r2SCAN run on orthorhombic Zr₂Ni₃Ga₅ (#72) (remark: the magnetic order is undecided) finished: maximum local magnetic moment = 0.22 μ_B, magnetization = 0.02 T, magnitude of the spin polarization at the Fermi level = 14 %, energy by which FM order is favored over the best competing order = 0.0 meV per magnetic atom
PBEsol run on orthorhombic TaNbW (#42), (1 1 1) surface plane finished: E_surf = 3.11 J m⁻²
r2SCAN run on 1T-PdS2 (P-3m1) finished: volume = 19.8 A^3/atom [experimental value: PdS2 (Pbca): volume 18.99 Å³/atom (diffraction)]
r2SCAN run on rhombohedral La₃ScO₆ (#148) finished: D_calc = 5.61 g/cm^3, energy relative to competing phases = 44 meV atom⁻¹, cohesive energy = 7.00 eV atom⁻¹
r2SCAN run on cubic RuPt₇ (#225) finished: volume = 15.2 A^3/atom
r2SCAN+rVV10 run on rhombohedral IrAl₃₁Sb₈As₂₄ (#160) finished: B0 = 72 GPa
r2SCAN run on keutschite (AgCu₂AsS₄) finished: D_calc = 4.68 g/cm^3, energy relative to competing phases = 21 meV atom⁻¹, cohesive energy = 3.41 eV atom⁻¹
the study of doping limits (r2SCAN, against HSE06's band edges) run on Cs3CuS2 (R-3c) finished: depth of the n-type pinning level below the bottom of the conduction band = 0.42 eV, p-type dopability limit above the valence band edge = 0.11 eV, lower of the n-type and p-type doping limits = 0.11 eV